First-principles data

Task: estimate the DD-RSH-CAM with spin-orbit coupling result for chalcopyrite ZnGeP2 [I-42d].
Answer: calculated electronic band gap 1.88 eV
Experimentally, it has a band gap of 2.0 eV (single crystal, absorption edge and electroreflectance).

Q: What does r²SCAN give for GdMgIn [P63/mmc]?
A: The calculated electronic band gap is 0.00 eV.

Task: estimate the evGW0 result for Li2ZrTeO6 [R3].
Answer: calculated electronic band gap 5.91 eV
When it is measured, the optical gap is 4.06 eV (at an unstated temperature).

Task: estimate the GGA-PBE result for Na2FeNbO6 [R3].
Answer: calculated electronic band gap 1.35 eV